Calculations on scandium sesquitelluride in Fddd (+1% biaxial strain in the (100) plane) with r²SCAN yield a mean atomic volume of 31 A^3/atom. Experiment gives unstrained Sc2Te3 (Fddd) a volume of 29.41 Å³/atom (298 K, diffraction).
With GGA-PBEsol, we obtain for PbSn₄S₅ in C2/m a mean atomic volume of 24 A^3/atom.
Calculations on B2 MnPd in Pm-3m (+1.2% biaxial strain in the (001) plane) with GGA-PBEsol (remark: not the ground state) yield a mean atomic volume of 14 A^3/atom. When unstrained MnPd (Pm-3m) is measured, the volume is 15.63 Å³/atom (diffraction).
Calculations on fct CoPt (+3% biaxial strain in the (001) plane) with OFR2 yield a mean atomic volume of 13 A^3/atom. In the lab, unstrained CoPt (P4/mmm) shows a volume of 13.34 Å³/atom (diffraction).
With r2SCAN+D3(BJ), we obtain for C20H8Cl4N2 in P21/c a mean atomic volume of 12 A^3/atom. When it is measured, the volume is 11.88 Å³/atom (150 K, diffraction).
Calculations on ordered Mg₀.₅Cd₀.₅Se in C2/m with PET-OMat-S (machine-learned potential) yield a mean atomic volume of 22 A^3/atom.
Calculations on FePd4Co4 in C2/m with PET-OMat-S (machine-learned potential) yield a mean atomic volume of 13 A^3/atom.
With rev-vdW-DF2, we obtain for CdClI in Cm (Cm order with 50% unlike pairs) a mean atomic volume of 30 A^3/atom.